Simulation summary

formula, space group, case, functional, remark, net magnetic moment [μB/atom], experiment
Cu2SiO4, I-42d, +1.6% biaxial strain in the (001) plane, HSE06, -, 0.29, -
Ni3AgN, Pm-3m, "+3% biaxial strain in the (001) plane, other dimensions held", r2SCAN+rVV10, -, 0.27, -
BaNiBiO6, P312, -, WC, -, 0.11, -
LiSrCuCl6, P312, -, HSE06, -, 0.22, -
Mn1 Rh1 Sn1 Ti1, #216, cell parameters taken from TiMnRhGe, LDA, -, 0.00, -
Cu7 Ti1, #225, cell parameters taken from TiIr7, r²SCAN, doubtful, 0.21, -
Al3 Ca1 Fe2, #123, cell parameters taken from CaRu2Al3, r²SCAN, -, 0.76, -
tetrataenite (NiFe), -, strained +3.6% in shear between [001] and [100], PBEsol, -, 1.61, "unstrained NiFe (alloy, Fm-3m): saturation moment per atom = 1.64 μB (magnetic induction)"